CuIn₂Al₃O₈ (Cm, No. 8), +0.8% biaxial strain in the (001) plane / MACE-MPA-0 (machine-learned potential) / average volume per atom 11 A^3/atom
BiSbTe3, sheet, -0.75% biaxial strain in its plane / PBE+D3 / CBM depth below vacuum 3.6 eV
wurtzite aluminum arsenide (P6₃mc, No. 186), -3% biaxial strain in the (10-10) plane / MS2 / frequency of the lowest Γ-point optical mode (negative values denote imaginary frequencies) 62.27 1/cm
PbSi₅C₅Sn (P3m1, No. 156) / GGA-PBE (remark: doubtful: it includes the strain energy of another functional's geometry) / formation energy per atom 0.3 eV per atom
Na₂In₂S₃ (C2/m, No. 12), -0.8% biaxial strain in the (010) plane / GGA-PBE / theoretical smallest direct gap 1.364 eV
monoclinic Nb₆C₅ (C2/m, No. 12) / GGA-PBEsol / cell length a 5.449 Å / b 9.416 Å / unit cell dimension c 5.435 Å / density 7.808 g/cm3 / mean distance to the closest neighbouring atom 2.134 Å / angle β between the conventional lattice vectors a and c 109.6 degrees [experimental value: a = 5.447, b = 9.435, c = 5.447 Å (diffraction, on the paper's own axes)]
Ta2VC3 (Immm), +1.2% biaxial strain in the (001) plane / MACE-MPA-0 (machine-learned potential) / elastic strain energy 5.735 meV/atom / direction-averaged in-plane stress σip (positive for tension) 7.138 GPa
Ti3V2N5 (R-3m), at 20 GPa / TPSS (remark: doubtful) / electronic DOS in a window of about ±0.2 eV centered on the Fermi energy 0.458 states/eV per atom
1T-PtSe2 (P-3m1), -3% biaxial strain in the (0001) plane, other dimensions held / PBE+D3(BJ) / electronic DOS in a window of about ±0.2 eV centered on the Fermi energy 0.259 states/eV per atom / average Fermi velocity 5.011 10⁵ m/s / elastic strain energy 30.77 meV/atom / direction-averaged in-plane stress σip (positive for tension) -8.533 GPa
Ba3Ti2SnO9 (Pmm2), +1.6% uniaxial strain along [100] / GGA-PBE / elastic strain energy 2.034 meV/atom / tension-positive uniaxial stress 3.026 GPa
SnSSe (P3m1, No. 156) / PBE+D3(BJ) / cell length a 3.751 Å / unit cell dimension c 11.85 Å / density 5.283 g/cm3 / mean distance to the closest neighbouring atom 2.656 Å
Mg₂CdPCl₃ (P4/mmm, No. 123) / PET-OMAD-S (machine-learned potential) / average volume per atom 21 A^3/atom